Computed values

We ran DFT-HSE06 on a (010) slab of Tl2Te3 (dithallium tritelluride) [C2/c, No. 15] (9.7 Å film) and found that its calculated smallest direct gap is 1.334 eV. Experiment gives bulk Tl2Te3 (C2/c) a band gap of 0.7 eV. We ran PET-MAD-S 1.6 (machine-learned potential) on a zirconium-for-hafnium substitution in Co7Ge6Hf4 [Im-3m, No. 229] (1 in 8) and found that its substitution energy is -0.13 eV. We ran DFT-HSE06 on an iridium-for-indium substitution in orthorhombic indium monosulfide [Pnnm, No. 58] (1 in 16) (remark: doubtful) and found that its calculated widest gap near the Fermi level is 0.890 eV and its calculated gap between filled and empty levels is 0.890 eV. Experimentally, undoped InS (orthorhombic, Pnnm) has a band gap of 2.11 eV (single crystal, 10 K, optical absorption). When a neutral iridium-site vacancy (site 2 of 3) in Ir4Sn3Sr2Zn [P-4m2, No. 115] (30-atom cell) is calculated with rev-vdW-DF2, the density of states within about 0.4 eV of the Fermi level is 0.477 states/eV per atom. When a (11-20) slab of Co2NiRh [P3m1, No. 156] (5.1 Å film) is calculated with DFT-HSE06, the calculated band gap is 0.00 eV. When a neutral Au interstitial in Sr2Au3Sn4Ge [P-4m2] (30-atom cell) is calculated with DFT-PBEsol, the largest shift of a host atom is 0.502 Å. We ran r2SCAN+rVV10 on Co substituting for Ni in NiTa2O6 [P42/mnm] (1 in 4) and found that its net spin moment of the cell is 9 μB and its largest spin moment on one atom is 2.633 μB. When a (100) slab of GaNbZn [P4/nmm, No. 129] (9.2 Å film) is calculated with DFT-HSE06, the density of states within about 0.2 eV of the Fermi level is 0.445 states/eV per atom. We ran WC on Pb3S2Se [P2_1/m, No. 11] (remark: doubtful) and found that its mean electron mass is 0.13 electron masses. When a (10-11) slab of In2NbSe6Ta2 [R32, No. 155] (5.1 Å film) is calculated with DFT-r2SCAN, the work function is 4.49 eV. When a neutral platinum-site vacancy in Pt2Ru3W3 [Pmmm, No. 47] (32-atom cell, from the pure elements) is calculated with OFR2 (remark: doubtful: it includes the strain energy of another functional's geometry), the defect formation energy is 3.95 eV. We ran DFT-PBEsol on a (110) slab of Ag2Ba4Pt [C2/m, No. 12] (9.0 Å film) and found that its surface energy is 0.58 J/m². When a thin film exposing the (001) face of Cu5Pt6Sb (about 12 Å thick (on the ordered crystal's own axes), with Ag for the outermost Cu) is calculated with DFT-r2SCAN, the density of states within about 0.2 eV of the Fermi level is 0.424 states/eV per atom. We ran r2SCAN+SOC on a neutral Ta-on-Ti antisite in TiTaSi [P31m] (27-atom cell, from the pure elements) (remark: doubtful: it includes the strain energy of another functional's geometry) and found that its defect formation energy is 0.70 eV. When Bi2MnSc6 [P-62m, No. 189] is calculated with DFT-PBEsol, the elastic constant C33 is 115.9 GPa, the elastic constant C44 is 56.22 GPa and the Poisson's ratio (Hill average) is 0.239. We ran DFT-r2SCAN on a chlorine-for-carbon substitution in B1 niobium carbide (1 in 16) and found that its substitution energy is 1.30 eV.